{"formula": "Sr2Y2CP2", "sg": "No. 123", "xc": "r2SCAN", "average volume per atom [Å^3/atom]": 28.8}
{"formula": "aluminum(I) fluoride (AlF)", "sg": "No. 150", "xc": "r2SCAN", "average volume per atom [Å^3/atom]": 12.8}
{"formula": "LiHgPb2", "sg": "No. 123", "xc": "r2SCAN", "average volume per atom [Å^3/atom]": 24.8}
{"formula": "PtSc2S4", "sg": "P-1", "xc": "r2SCAN+rVV10", "average volume per atom [Å^3/atom]": 20.3}
{"formula": "β-boric oxide", "sg": "No. 36", "xc": "r2SCAN0", "average volume per atom [Å^3/atom]": 7.3, "lab value": "B2O3 (P3121): volume = 9.05 Å³/atom (diffraction)"}
{"formula": "BaAuGaSe3", "sg": "P4/mcc", "xc": "r2SCAN", "average volume per atom [Å^3/atom]": 27.4}
{"formula": "Sr3GaSb3", "sg": "No. 64", "case": "no spin", "xc": "r2SCAN", "average volume per atom [Å^3/atom]": 34.4, "lab value": "Sr3GaSb3 (P21/c): volume = 33.64 Å³/atom (diffraction)"}
{"formula": "V3Se5", "sg": "C2/c", "xc": "r2SCAN+rVV10", "average volume per atom [Å^3/atom]": 20.1}
{"formula": "In2Sn2O5", "sg": "No. 164", "xc": "r2SCAN+rVV10", "average volume per atom [Å^3/atom]": 14.4}
{"formula": "copper magnesium tin sulfide (Cu2MgSnS4)", "sg": "No. 6", "xc": "r2SCAN+rVV10", "average volume per atom [Å^3/atom]": 18.4}
{"formula": "Co2PdGa3", "sg": "P-3m1", "xc": "r2SCAN", "average volume per atom [Å^3/atom]": 12.8}
{"formula": "Bi4As2S3", "sg": "No. 123", "xc": "r2SCAN+rVV10", "average volume per atom [Å^3/atom]": 25.8}
{"formula": "Ni2SbP", "sg": "No. 59", "xc": "r2SCAN+rVV10", "average volume per atom [Å^3/atom]": 14.5}
{"formula": "niobium(IV) oxide (NbO2)", "sg": "No. 2", "xc": "r2SCANh", "average volume per atom [Å^3/atom]": 13.8, "lab value": "NbO2 (I41/a): volume = 11.72 Å³/atom (diffraction)"}
{"formula": "Y2Ti2Si3", "sg": "No. 62", "xc": "r2SCAN", "average volume per atom [Å^3/atom]": 19.2}
{"formula": "BaPd3Si5", "sg": "No. 160", "xc": "r2SCAN", "average volume per atom [Å^3/atom]": 19.3}
{"formula": "In2GeTe4", "sg": "No. 4", "xc": "r2SCAN+rVV10", "average volume per atom [Å^3/atom]": 32.6}
{"formula": "AuRhGe2S6", "sg": "No. 7", "xc": "r2SCAN+rVV10", "average volume per atom [Å^3/atom]": 20.9}
{"formula": "C15 LaRu2", "xc": "r2SCAN", "average volume per atom [Å^3/atom]": 18.9, "lab value": "volume = 19.10 Å³/atom (diffraction)"}
{"formula": "ErFeZn2", "sg": "C2/m", "xc": "r2SCAN", "average volume per atom [Å^3/atom]": 17.5}
{"formula": "LaZnO2", "sg": "No. 2", "xc": "r2SCAN", "average volume per atom [Å^3/atom]": 18.0}
{"formula": "MoSi2O6", "sg": "No. 12", "xc": "r2SCAN+rVV10", "average volume per atom [Å^3/atom]": 12.2}
{"formula": "LaIn3O6", "sg": "No. 14", "xc": "r2SCAN", "average volume per atom [Å^3/atom]": 13.8}
{"formula": "HgGaAsTe", "sg": "No. 156", "xc": "r2SCAN", "average volume per atom [Å^3/atom]": 28.4}
{"formula": "B20 nickel monosilicide", "sg": "No. 198", "case": "no spin", "xc": "r2SCAN", "average volume per atom [Å^3/atom]": 11.1, "lab value": "NiSi (Pnma): volume = 12.15 Å³/atom (diffraction)"}
{"formula": "PdCu2Sb2", "sg": "Pmn21", "xc": "PBEsol", "average volume per atom [Å^3/atom]": 18.5}
{"formula": "beta-calcium orthosilicate", "xc": "LDA", "average volume per atom [Å^3/atom]": 11.7, "lab value": "volume = 12.33 Å³/atom (diffraction)"}
{"formula": "GaRhF6", "sg": "No. 148", "xc": "r2SCAN", "average volume per atom [Å^3/atom]": 11.6}
{"formula": "Ni2FeF7", "sg": "P-1", "xc": "r2SCAN+U", "average volume per atom [Å^3/atom]": 11.4}
{"formula": "ZnCoF6", "sg": "No. 225", "xc": "r2SCAN", "average volume per atom [Å^3/atom]": 14.2}
{"formula": "Ti6CuGa", "sg": "No. 123", "xc": "r2SCAN", "average volume per atom [Å^3/atom]": 15.9}
{"formula": "Ta2VN5", "sg": "No. 14", "xc": "r2SCAN", "average volume per atom [Å^3/atom]": 12.2}